ScMoF6 (space group Fm-3m, No. 225) by r2SCAN → average volume per atom 16.7 Å^3/atom
In2N (space group P-3m1) by r2SCAN → average volume per atom 17.2 Å^3/atom
Sc3Si (space group Pnma, No. 62) by r2SCAN → average volume per atom 21.9 Å^3/atom
Gd2MoO5 (space group I4/m, No. 87) by r2SCAN → average volume per atom 13.7 Å^3/atom
Co5Cu3Be8 (space group Pm-3m, No. 221) by PBEsol → average volume per atom 8.7 Å^3/atom
LaAl4Si3 (space group R-3, No. 148) by r2SCAN → average volume per atom 21.0 Å^3/atom
Fe2WO6 (space group Cc) by r2SCAN+U → average volume per atom 11.9 Å^3/atom [experiment: Fe2WO6 (Pbcn): volume = 10.59 Å³/atom (diffraction)]
Mn13Si11N24 (space group P-4, No. 81) by r2SCAN → average volume per atom 10.6 Å^3/atom
Cr2ZrO4 (space group I41/a, No. 88) by r2SCAN+U → average volume per atom 10.7 Å^3/atom
Ga3Br5 (space group C2/m) by r2SCAN+rVV10 → average volume per atom 31.7 Å^3/atom
CuSc2TaN4 (space group C2/m, No. 12) by r2SCAN → average volume per atom 12.2 Å^3/atom
SrTiInSi2 (space group Cmcm, No. 63) by r2SCAN → average volume per atom 22.0 Å^3/atom
PrZn3WN5 (space group P21, No. 4) by r2SCAN → average volume per atom 13.6 Å^3/atom
Al2MoO5 (space group C2/m) by r2SCAN → average volume per atom 10.5 Å^3/atom
Ru2P2Se (space group P21/c, No. 14) by r2SCAN+rVV10 → average volume per atom 15.3 Å^3/atom
BaSr2Tc2O7 (space group I4/mmm, No. 139) by r2SCAN → average volume per atom 13.7 Å^3/atom